Benchmark for C6H5N3 (P21/m)

### Volume
| source | value | notes |
|---|---|---|
| experiment | 10.31 Å³/atom | 120 K, diffraction |
| r2SCAN+rVV10 | 9.7 Å³/atom | calculated |
| DFT-r2SCAN | 10.95 Å³/atom | calculated |